| Formula | Symmetry | System | Method | Remark | Result | experiment |
|---|---|---|---|---|---|---|
| molybdenum niobium antimonide Mo2NbSb | P42/mmc | - | DFT (r2SCAN) | - | formation energy -0.1 eV per atom | - |
| La-Ir-Cu compound LaIrCu | P-6m2 | - | DFT-PBEsol | - | elastic constant C13 74.15 GPa; elastic constant C33 121.1 GPa; elastic constant C44 29.47 GPa; Drude plasma energy (mean over directions) 3.453 eV; Drude plasma energy (in the basal plane) 3.660 eV; Drude plasma energy (along c) 2.994 eV | - |
| Rh-Al compound RhAl5 | I4/mcm | - | PET-MAD-S 1.6 (machine-learned potential) | - | formation energy -0.5 eV per atom | - |
| 2H-GaP | - | - | DFT (r2SCAN) | - | longitudinal speed of sound in a polycrystal 6.331 km/s; transverse speed of sound in a polycrystal 3.750 km/s; elastic Debye temperature 453.9 K | GaP (F-43m): longitudinal speed of sound = 6.32 km/s (298 K), transverse speed of sound = 3.75 km/s; GaP (zincblende, F-43m): Debye temperature = 456 K |
| V-Ni compound VNi5 | P4/mmm | - | r²SCAN+rVV10 | doubtful: it includes the strain energy of another functional's geometry | formation energy -0.1 eV per atom | - |
| W-Mo compound W3Mo | Ama2 | - | DFT-PBEsol | - | volume 16 Å³ per atom | - |
| HfO2 | P42/nmc | -2.4% biaxial strain in the (100) plane | HISS | - | theoretical band gap 7.0 eV | unstrained HfO2 (monoclinic, P21/c): band gap = 5.7 eV |
| copper selenide CuSe | Pmmn | lattice fixed to that of CuTe | r²SCAN+D3(BJ) | - | mean distance to the nearest neighbour 2.434 Å; mean distance from the Se site to its 4 nearest neighbours 2.457 Å | - |
| LaPd2Al3 | P6/mmm | - | SCAN | - | density of states within about 0.2 eV of the Fermi level 0.451 states/eV per atom | - |
| Rb2LiAlF6 | P-3m1 | - | SevenNet-l3i5 (machine-learned potential) | - | volume 16 Å³ per atom | - |
| Zn4SSe2Te | Pmm2 | - | DFT-PBEsol | doubtful | mean electronic relative permittivity 7.631; mean lattice thermal conductivity at 300 K 11.12 W/(m K); mean lattice thermal conductivity at 300 K with a single isotope of each element 11.52 W/(m K); long-wavelength refractive index (mean over directions) 2.762 | - |
| Y-Pt-In compound Y2Pt2In | Immm | - | mBEEF | - | volume 22 Å³ per atom | - |
| In2Al2SbAs3 | P-4m2 | - | PBEsol+D3(BJ)-ATM | - | hole mass (harmonic mean over directions) 0.106 m_e; shear modulus (Hill average) 28.84 GPa; Young's modulus (Hill average) 75.18 GPa; elastic constant C11 112.0 GPa; elastic constant C12 31.39 GPa | - |
| B3PAsSb | P3m1 | 4 GPa | DFT-PBEsol | without LO-TO splitting | highest zone-center phonon 804 cm⁻¹ | - |
| Pr2Cu2GeSn | P-6m2 | - | SevenNet-l3i5 (machine-learned potential) | - | formation energy -0.6 eV per atom | - |
| Li-Ce-Bi compound Li3CeBi2 | P-3m1 | +0.75% (10-10) biaxial strain | PET-OMat-S (machine-learned potential) | - | energy relative to the unstrained cell 0.625 meV/atom; mean in-plane stress, positive in tension 0.548 GPa | - |
| aluminum zirconium oxide Al2ZrO5 | Cmcm | - | DFT (r2SCAN) | - | longest distance from O to its first shell of neighbours 2.244 Å | - |
| NiTa2S2O4 | Cm | - | DFT (r2SCAN) | - | volume 14 Å³ per atom | - |
| Co4P4SeS3 | R3 | -1.2% biaxial strain in the (10-10) plane | DFT (r2SCAN) | - | lowest optical phonon at the zone centre (negative if imaginary) 188.0 cm⁻¹; mean electronic relative permittivity 17.46; long-wavelength refractive index (mean over directions) 4.178 | - |
| Cd-Al compound Cd2Al | Cmmm | lattice fixed to that of Zn2Al | vdW-DF-C09 | - | theoretical band gap 0.0 eV | - |
| SiO2 | C2221 | 2 GPa | PET-OMAD-S (machine-learned potential) | without LO-TO splitting | highest zone-center phonon 1239 cm⁻¹ | SiO2 (rutile (stishovite), P42/mnm) at ambient pressure: highest zone-centre phonon = 967 cm⁻¹ (Raman scattering) |
| HgGeSe | Pmn21 | - | hybrid DFT (HSE06) | - | theoretical band gap 0.0 eV | - |
| TeSeO6 | R-3 | +2.4% strain applied along the [0001] axis | DFT (r2SCAN) | without LO-TO splitting | highest zone-center phonon 775 cm⁻¹ | - |
| rubidium scandium telluride RbScTe2 | P63/mmc | +1.6% (0001) biaxial strain | DFT (LDA) | - | volume 32 Å³ per atom | - |